Computed values

PBE+D3(BJ) gives Sb1 Sc1 Se1 Te2 (R3m) a lattice parameter a of 4.077 Å and a cell length c of 29.31 Å.
DFT-PBE predicts that orthorhombic tridymite (silica) (C222$_1$) has a lattice parameter a of 5.034 Å, a unit cell dimension b of 8.908 Å, a cell length c of 8.410 Å, a calculated density of 2.116 g/cm³, an average nearest-neighbor distance of 1.631 Å and a minimum nearest-neighbour distance of 1.625 Å. Experiment gives SiO2 (C2221) a = 5.034, b = 8.755, c = 8.212 Å (diffraction, on the paper's own axes) and a density of 2.26 g/cm³ (α-tridymite).
r2SCAN+D3(BJ) gives a La dopant on a Sc site ($\mathrm{La_{Sc}}$) in Ag1 P2 S6 Sc1 (P$\bar{3}$1c) (1 of 4 replaced) a lattice parameter a of 6.219 Å, a cell length c of 12.88 Å, a mean dopant–neighbour distance over the 6 closest atoms of 2.906 Å and a volume change per atom of 2.587 %.
DFT-r2SCAN predicts that an Ag dopant on a Pt site ($\mathrm{Ag_{Pt}}$) (site 3 of 4) in ordered PtSi$_{0.25}$Ge$_{0.75}$ (Pm) (Ag doping level: 25%) has a lattice parameter a of 5.861 Å, a unit cell dimension b of 3.692 Å, a cell length c of 6.179 Å, a mean dopant–neighbour distance over the 10 closest atoms of 2.796 Å and a volume change per atom of 3.733 %.
DFT-PBEsol predicts that Sc5GaN6 (C2/m) has a lattice parameter a of 16.21 Å, a unit cell dimension b of 3.137 Å, a cell length c of 5.454 Å, a calculated density of 4.790 g/cm³, an average nearest-neighbor distance of 2.198 Å and an interaxial angle β in the conventional cell of 108.9 deg.
DFT-PBEsol gives a C dopant on a N site ($\mathrm{C_{N}}$) (site 4 of 6) in Al4 In4 N12 Sc1 Y3 (P3m1) (1 of 12 replaced) a lattice parameter a of 6.432 Å, a cell length c of 7.776 Å, a mean dopant–neighbour distance over the 6 closest atoms of 2.317 Å and a volume change per atom of 1.021 %.
DFT-PBE gives a Zn dopant on an Al site ($\mathrm{Zn_{Al}}$) (site 4 of 5) in Al7 Cd1 (P2/m) (Zn doping level: 7.14%) a lattice parameter a of 4.991 Å, a unit cell dimension b of 2.873 Å, a cell length c of 9.877 Å, a mean dopant–neighbour distance over the 12 closest atoms of 2.886 Å and a volume change per atom of -0.230 %.
r2SCAN+D3(BJ) gives Cl substituting for Se (site 3 of 4) in TiSnSe4 (P3m1) (1 in 16) a lattice parameter a of 3.699 Å, a cell length c of 12.31 Å, a mean dopant–neighbour distance over the 3 closest atoms of 2.615 Å and a volume change per atom of -0.435 %.